How well do first-principles methods describe antifluorite Rb2O (Fm-3m)?

Lattice constant a. Experiment gives 6.74 Å (fluorite, X-ray diffraction) and 6.75 Å (cF12). Calculations give 6.749 Å with r2SCAN, 6.648 Å with HSEsol, 6.948 Å with vdW-DF2, 6.867 Å with PBE, 6.766 Å with PBE0, 6.697 Å with r²SCAN0, 6.535 Å with LDA, 7.065 Å with RPBE, 6.733 Å with optB86b-vdW, 6.818 Å with revPBE+D3, 6.774 Å with HSE06, 6.99 Å with BLYP, 6.603 Å with HSE06+D3 and 6.692 Å with PBEsol.

Volume. Experiment gives 25.52 Å³/atom (diffraction). Calculations give 23.26 Å³/atom with LDA, 25.9 Å³/atom with HSE06, 26.05 Å³/atom with revTPSS, 25.61 Å³/atom with r2SCAN, 27.95 Å³/atom with vdW-DF2, 24.97 Å³/atom with r²SCAN+U+rVV10, 25.81 Å³/atom with PBE0, 25.66 Å³/atom with rev-vdW-DF2, 24.96 Å³/atom with WC, 27.04 Å³/atom with PBE, 26.41 Å³/atom with revPBE+D3, 24.97 Å³/atom with PBEsol, 26.47 Å³/atom with MACE-MPA-0 (a learned potential that was trained on PBE), at its own relaxed structure and not DFT's and 27.2 Å³/atom with CHGNet 0.3.0 (machine-learned potential).

Formation energy. Experiment gives -82.9 kcal/mol, or -1.2 eV/atom (formation enthalpy, 298 K), -78.9 kcal/mol, or -1.14 eV/atom (formation enthalpy, marked doubtful in source), -330.34 kJ/mol, or -1.1412 eV/atom (formation enthalpy, 298 K) and -339 kJ/mol, or -1.17 eV/atom (formation enthalpy, 298 K). Calculations give -0.913 eV/atom with revTPSS, -0.997 eV/atom with r²SCAN0, -1.059 eV/atom with r2SCAN, -0.969 eV/atom with PBEsol, -0.852 eV/atom with HSE06, -1.005 eV/atom with B3LYP, -1.021 eV/atom with PBE+D3, -0.894 eV/atom with PBE, -0.953 eV/atom with BEEF-vdW, with its ensemble's spread, -0.876 eV/atom with PBE0, -1.188 eV/atom with LDA, -0.878 eV/atom with MACE-MPA-0 (a learned potential that was trained on PBE), at its own relaxed structure and not DFT's, -1.14 eV/atom with PET-OMATPES (a learned potential that was trained on r²SCAN), at its own relaxed structure and not DFT's and -0.908 eV/atom with PET-OMat (a learned potential that was trained on PBE), at its own relaxed structure and not DFT's.